DFT results

* manganese aluminum germanide (Mn3Al2Ge) [Cmmm]: DFT-r2SCAN bulk modulus 104 GPa
* Ag2MgSnTe4 [I-42m]: r²SCAN+rVV10 bulk modulus 43 GPa
* AlSiCN [Pmc21]: DFT-r2SCAN bulk modulus 218 GPa
* Er-Ni-Al compound ErNiAl4 [Cmcm]: DFT-r2SCAN bulk modulus 103 GPa
* Heusler AlMnPd2 [Fm-3m]: DFT-r2SCAN bulk modulus 155 GPa
* MgMn2SnO6 [R3]: r²SCAN+U bulk modulus 170 GPa
* Ba5OS4 [R-3m]: DFT-r2SCAN bulk modulus 48 GPa
* nickel tin germanide (Ni2SnGe) [Pbcm]: DFT-r2SCAN bulk modulus 130 GPa
* Y7ScO12 [C2/c]: DFT-r2SCAN bulk modulus 151 GPa
* Na6OTe2 [Fm-3m]: r²SCAN+rVV10 bulk modulus 22 GPa
* lead tin telluride (Pb4SnTe5) [R-3m]: r²SCAN+rVV10 bulk modulus 45 GPa
* lanthanum aluminum telluride (La2AlTe) [Cmcm]: r²SCAN+rVV10 bulk modulus 55 GPa
* Cs2Ni3S4 [Fmmm]: DFT-r2SCAN bulk modulus 25 GPa
* NaLa(CO3)2 [Pmc21]: r²SCAN+rVV10 bulk modulus 50 GPa
* rubidium sodium cadmium oxide (RbNaCdO2) [C2/m]: DFT-r2SCAN bulk modulus 41 GPa
* Ag3AsS4 (silver tetrathioarsenate) [Pmn21]: r²SCAN+rVV10 bulk modulus 49 GPa
* La3Ge2Si2 [Immm]: DFT-r2SCAN bulk modulus 75 GPa
* tungsten silicide (W2Si) [Fddd]: DFT-PBEsol bulk modulus 297 GPa
* niobium gallium carbide (Nb4GaC3) [P63/mmc]: DFT-r2SCAN bulk modulus 231 GPa
* Mg14GaAl [P-6m2]: DFT-r2SCAN bulk modulus 43 GPa
* Ga2SiS [I-42d]: r²SCAN+rVV10 bulk modulus 71 GPa
* gadolinium telluride (Gd4Te7) [P-42m]: DFT-r2SCAN bulk modulus 57 GPa
* La-Sn compound La5Sn3 [P63/mcm], no spin: DFT-r2SCAN bulk modulus 48 GPa
* MnGe (manganese monogermanide) [P63/mmc]: DFT-r2SCAN bulk modulus 93 GPa; vs expt.: MnGe (cubic B20, P213): bulk modulus = 106 GPa (powder, neutron diffraction under pressure)